Calculated properties

At the mTASK level, Ti2CSn in Ama2 shows a density of electronic states g(E) within roughly 0.2 eV on either side of the Fermi level of 0.680 states/eV per atom.
According to DFT (LDA), C in I4/mmm has a density of electronic states g(E) within roughly 0.2 eV on either side of the Fermi level of 0.367 states/eV per atom and an average electron speed at the Fermi level of 8.268 10⁵ m/s.
According to BEEF-vdW, Ti₄CrN₅ in R3̄m has a density of electronic states g(E) within roughly 0.2 eV on either side of the Fermi level of 0.416 states/eV per atom, an electron spin polarization in an energy window around EF of -7.80 % and a maximum site-projected spin moment of 2.371 μ_B.
When unstrained MnO2 (rutile, P42/mnm) is measured, the ordered moment is 2.34 μB (for Mn, neutron scattering). According to DFT (LDA), β-MnO2 in P42/mnm (+0.75% biaxial strain in the (001) plane) has a density of electronic states g(E) within roughly 0.2 eV on either side of the Fermi level of 0.258 states/eV per atom and a maximum site-projected spin moment of 2.605 μ_B.
At the DFT (r2SCAN) level, CdB₂Te₄ in I422 shows a density of electronic states g(E) within roughly 0.2 eV on either side of the Fermi level of 0.114 states/eV per atom.
At the DFT (r2SCAN) level, Hf₄C₂AsSe in P6̄m2 shows a density of electronic states g(E) within roughly 0.2 eV on either side of the Fermi level of 0.312 states/eV per atom.
At the MS-PBEl level, NbW₄Mo₅ in P4/mmm (remark: doubtful: the k-mesh, or the interpolation on it, may be too coarse) shows a density of electronic states g(E) within roughly 0.2 eV on either side of the Fermi level of 0.590 states/eV per atom.
According to rev-vdW-DF2, HfZr2S3Te3 in Cm (+2.4% biaxial strain in the (001) plane) has a density of electronic states g(E) within roughly 0.2 eV on either side of the Fermi level of 0.178 states/eV per atom, a strain-induced change in total energy of 9.085 meV atom⁻¹ and a mean biaxial stress (tension positive) of 2.307 GPa.
According to PBEsol+SOC, FeMn in Pm3̄m has a density of electronic states g(E) within roughly 0.2 eV on either side of the Fermi level of 1.226 states/eV per atom and a magnitude of the largest atomic orbital magnetic moment of 0.041 μ_B.
According to DFT (LDA), Ag₂CuIn₄ in C2/m has a density of electronic states g(E) within roughly 0.2 eV on either side of the Fermi level of 0.379 states/eV per atom.
At the PBEsol+SOC level, Fe₆SiGe in P4/mmm (moments aligned ferromagnetically) shows a density of electronic states g(E) within roughly 0.2 eV on either side of the Fermi level of 0.796 states/eV per atom, a maximum site-projected spin moment of 2.544 μ_B and a magnitude of the largest atomic orbital magnetic moment of 0.049 μ_B.
According to optB88-vdW, NbCu₃Al in Cmcm has a density of electronic states g(E) within roughly 0.2 eV on either side of the Fermi level of 0.471 states/eV per atom.
According to WC, CoCuInSb in P2/m has a density of electronic states g(E) within roughly 0.2 eV on either side of the Fermi level of 0.546 states/eV per atom.
According to LAK, BaVO₃ in Pm3̄m (uniaxially strained by +3% along [111]) has a density of electronic states g(E) within roughly 0.2 eV on either side of the Fermi level of 0.308 states/eV per atom and an electron spin polarization in an energy window around EF of 99.96 %.
According to BLYP, TiPtSi₂ in Pmmm has a density of electronic states g(E) within roughly 0.2 eV on either side of the Fermi level of 0.556 states/eV per atom and an average electron speed at the Fermi level of 4.562 10⁵ m/s.
According to MS1, TaS₂ in Fmm2 (cell parameters taken from TaSe₂) has a density of electronic states g(E) within roughly 0.2 eV on either side of the Fermi level of 0.871 states/eV per atom and an average electron speed at the Fermi level of 2.254 10⁵ m/s.
At the DFT (r2SCAN) level, ScRhInAl₄ in P4/mmm shows a density of electronic states g(E) within roughly 0.2 eV on either side of the Fermi level of 0.268 states/eV per atom, a Voigt–Reuss–Hill shear modulus of 63.65 GPa, a Young's modulus E in the Hill approximation of 158.7 GPa, an elastic modulus C11 of 211.8 GPa, an elastic modulus C12 of 43.98 GPa and an elastic modulus C13 of 58.19 GPa.
According to revTPSS, PdInSn in R3m has a density of electronic states g(E) within roughly 0.2 eV on either side of the Fermi level of 0.451 states/eV per atom and an average electron speed at the Fermi level of 7.392 10⁵ m/s.
At the DFT (r2SCAN) level, UFe₂P₂ in P4/nmm (remark: doubtful: the cell isn't fully relaxed) shows a density of electronic states g(E) within roughly 0.2 eV on either side of the Fermi level of 1.253 states/eV per atom, an electron spin polarization in an energy window around EF of 35.74 % and a maximum site-projected spin moment of 1.970 μ_B.
According to MVS, fluorite-type PbO₂ has a density of electronic states g(E) within roughly 0.2 eV on either side of the Fermi level of 0.204 states/eV per atom and an average electron speed at the Fermi level of 1.942 10⁵ m/s.
At the TM level, Os₄Pt₅ in I4/mmm shows a density of electronic states g(E) within roughly 0.2 eV on either side of the Fermi level of 0.960 states/eV per atom.
According to SCAN, Zr₅Cu₃ in P4/mmm has a density of electronic states g(E) within roughly 0.2 eV on either side of the Fermi level of 0.806 states/eV per atom.
According to LDA (VWN), Sr₄Se₃ in R3̄m has a density of electronic states g(E) within roughly 0.2 eV on either side of the Fermi level of 0.302 states/eV per atom.
According to PBEsol+SOC, ScTi₂NiO₆ in R3 has a density of electronic states g(E) within roughly 0.2 eV on either side of the Fermi level of 0.505 states/eV per atom, a maximum site-projected spin moment of 1.229 μ_B and a magnitude of the largest atomic orbital magnetic moment of 0.146 μ_B.
At the DFT (LDA) level, MgHfRh₄Zn₂ in P4/mmm shows a density of electronic states g(E) within roughly 0.2 eV on either side of the Fermi level of 0.352 states/eV per atom.
At the DFT (LDA) level, NbGe in Immm (+1.5% uniaxial strain along [100]) shows a density of electronic states g(E) within roughly 0.2 eV on either side of the Fermi level of 0.302 states/eV per atom and an average electron speed at the Fermi level of 3.314 10⁵ m/s.
According to DFT-PBEsol, Ba₃SrMg₄ in P4/mmm has a density of electronic states g(E) within roughly 0.2 eV on either side of the Fermi level of 0.841 states/eV per atom.
According to rev-vdW-DF2, SrLaPt₂P₂ in P3̄m1 (-1% (0001) biaxial strain) has a density of electronic states g(E) within roughly 0.2 eV on either side of the Fermi level of 0.257 states/eV per atom.
According to DFT-PBEsol, YLi₂Sn₂ in P4/nmm (remark: doubtful) has a density of electronic states g(E) within roughly 0.2 eV on either side of the Fermi level of 0.373 states/eV per atom.
At the rMS-RPBEl level, CoRuNi₄Zn₂C₂ in I4/mmm shows a density of electronic states g(E) within roughly 0.2 eV on either side of the Fermi level of 0.522 states/eV per atom.
At the HSE03 level, HfTi₅Sn₄ in P4/m shows a density of electronic states g(E) within roughly 0.2 eV on either side of the Fermi level of 0.685 states/eV per atom.
According to HISS, Au₆Si in R3̄ has a density of electronic states g(E) within roughly 0.2 eV on either side of the Fermi level of 0.208 states/eV per atom.